{"formula": "RbCrSe2", "sg": "I-4m2, tetragonal", "xc": "PBEsol+DMFT", "largest screened d-shell local moment in the paramagnetic phase [μ_B]": 3.001, "instantaneous d-shell moment (maximum over sites) [μ_B]": 3.353}
{"formula": "B19 VPt", "xc": "r²SCAN", "length of lattice vector a [Å]": 4.376, "unit-cell parameter b [Å]": 2.681, "unit-cell parameter c [Å]": 4.778, "calculated density [g/cm³]": 14.57, "mean nearest-neighbour distance [Å]": 2.664, "shortest Pt–neighbor distance in the first coordination shell [Å]": 2.664, "measured": "a = 4.42 Å (on the paper's own axes)"}
{"formula": "KTaO3", "sg": "Pm-3m", "case": "-1% uniaxial strain along [111]", "xc": "PBEsol", "theoretical E_g (direct) [eV]": 2.692, "measured": "unstrained KTaO3 (Pm-3m): smallest direct gap 4.15 eV (295 K, spectroscopic ellipsometry)"}
{"formula": "Mn2SnSe4", "sg": "P2/m, monoclinic", "xc": "r²SCAN", "lowest zone-center optical phonon frequency (negative if imaginary) [cm-1]": 64.84}